DFT results

HSE06+D3 gives Ne (Im-3m) (+3% isotropic strain within the (001) plane) (remark: doubtful: two programs disagree under rVV10) an atomic volume of 18 A^3/atom.
DFT (PBEsol) gives orthorhombic Mo2C (+1.5% isotropic strain within the (100) plane) a density of states within about 0.4 eV of the Fermi energy of 0.554 states/eV per atom, an energy difference ΔE with respect to the unstrained lattice of 7.716 meV/atom and an average in-plane stress (σxx + σyy)/2 (tensile > 0) of 6.931 GPa.
r2SCAN+D3(BJ)-ATM+SOC predicts that Mo2W3Ta3 (Immm) (remark: doubtful: it includes the strain energy of another functional's geometry) has a formation energy per atom of -0.1 eV atom⁻¹.
rVV10 predicts that C22H16N2 (P2_1/c) has an atomic volume of 10 A^3/atom. In the lab, it shows a volume of 10.29 Å³/atom (120 K, diffraction).
r2SCAN+D3(BJ) predicts that C2H4Bi4 (Cc) has an average electron effective mass of 0.51 mₑ.
MACE-MPA-0 (machine-learned potential) gives Y2SiMoO8 (I-4) (remark: without LO-TO splitting) a highest Γ-point phonon frequency of 871 cm^-1.
SevenNet-0 (machine-learned potential) gives LaSiO (R-3m) a formation energy per atom of -2.1 eV atom⁻¹.
HSE06+BSE gives hexagonal LiO (P63/mmc) an Eb^exc of the direct-exciton ground state of 2.566 eV and an energy of the first bright exciton of 3.897 eV.
BLYP predicts that BiSr3O6 (R-3) has an atomic volume of 18 A^3/atom.
DFT (r2SCAN) gives Nb6Si2BC (C2/m) (lattice fixed to that of Zr6Si2BC) an average nearest-neighbor distance ⟨dNN⟩ of 2.407 Å and a ⟨dNN⟩ (Nb site, 2-fold coordination) of 2.346 Å.
vdW-DF2 gives Sn3Co8Cu4Si (R-3m) (at 8 GPa) a magnetic moment of 0.0 μ_B/atom.
DFT (r2SCAN) predicts that TiCa4N4 (P-1) (-1% uniaxial strain parallel to [001]) has an average electron effective mass of 0.54 mₑ.